First-principles data

r2SCAN run on MgCdZn2S4 (space group Pc) finished: electronic contribution to the dielectric constant from r2SCAN = 4.93
r2SCAN+rVV10 run on Ba2WO5 (space group Pnma), (100) surface finished: γ_surf = 0.80 J m-2
the study of doping limits (r2SCAN+rVV10, against HSE06's band edges) run on Lu2MgSe4 (space group Fd-3m) finished: n-type Fermi-level pinning position below the conduction band edge = -0.56 eV, p-type pinning energy relative to the VBM = 0.06 eV
r2SCAN run on Y2Fe2B2C (space group C2/m) finished: enthalpy of formation = -0.39 eV atom⁻¹
r2SCAN run on TaCuSi (space group Pnma) finished: shear modulus = 108 GPa, Young's modulus of elasticity = 276 GPa
r2SCAN run on Zr12Al12C4S (space group R3m), non-spin-polarized finished: enthalpy of formation = -0.70 eV atom⁻¹
r2SCAN+rVV10 run on Cu2SnSeS2 (space group Imm2) finished: Debye velocity v_D = 2.56 km/s, maximum speed of sound in any direction = 4.95 km/s, slowest speed of sound in any crystal direction = 1.76 km/s, longitudinal acoustic impedance of the polycrystalline aggregate = 23.9 MRayl, minimum lattice thermal conductivity at 300 K (Cahill model) = 0.63 W m-1 K-1
r2SCAN+rVV10 run on TaW7Se16 (space group P-6m2) finished: magnetization M = 0.00 μB per atom
r2SCAN+rVV10 run on Ti3CrCo2 (space group P-3m1) finished: bulk elastic modulus = 117 GPa
r2SCAN+rVV10 run on AgNb4S8 (space group R3m), (0001) surface finished: γ_surf = 0.21 J m-2
r2SCAN+rVV10 run on Sc6S5 (space group C2/m) finished: shear modulus = 54 GPa, Young's modulus of elasticity = 136 GPa
r2SCAN+rVV10 run on ordered Ga0.8Al0.2Sb (space group R3m), neutral gallium vacancy finished: M_tot(with vacancy) − M_tot(pristine) = 0.00 μB
BEEF-vdW, on RPBE's structures run on DyPt4In4 (space group P63/mmc), (0001) surface, slab: large finished: adsorption energy ΔE_C calculated with the BEEF-vdW functional = 3.986 eV, CH3 adsorption energy (BEEF-vdW) = 0.65 eV, difference in adsorption energies (C minus CH3) at the BEEF-vdW level = 3.33 eV
an optimally tuned hybrid (PBE-based, with a spin-orbit correction) run on Y3GaO6 (space group Cmc2_1) finished: calculated energy difference ΔE_g between the smallest direct and fundamental band gaps using the optimally tuned (OT) hybrid = 0.13 eV
r2SCAN run on CrB-type LaGa (space group Cmcm) finished: E_surf for the lowest-energy termination of the most easily formed face = 0.55 J m-2, WF of the most easily formed facet in its most stable termination = 2.53 eV
r2SCAN run on Er5Pt3 (space group P6_3/mcm) finished: average volume per atom = 22.8 Å3/atom
r2SCAN run on ordered Hf0.875Zr0.125O2 (space group P1), (010) surface finished: γ_surf = 1.44 J m-2
r2SCAN run on Fe31Pd32Sb (space group I4/mmm) finished: bulk elastic modulus = 175 GPa
r2SCAN run on MgAl2GeN4 (space group I-42m) finished: electronic contribution to the dielectric constant from r2SCAN = 4.48
r2SCAN+rVV10 run on Rb6Na4Tl13 (space group Im-3) finished: energy cost of the most favourable interchange of two atoms of different species = 0.39 eV
r2SCAN run on CeCo9Si4 (space group I4/mcm) finished: average volume per atom = 12.2 Å3/atom
r2SCAN+U run on Ca8CoMn8Si7O32 (space group Cm) (remark: the magnetic order is undecided) finished: magnetization M = 0.27 μB per atom
RPA, on RPBE's structures run on Pd2SnAs (space group P21/c), (010) surface finished: RPA adsorption energy of CO = -0.24 eV
optB86b-vdW run on rhombohedral Sb2Te3 (space group R-3m) finished: average volume per atom = 32.6 Å3/atom; vs lab value: volume 31.24 Å³/atom (diffraction)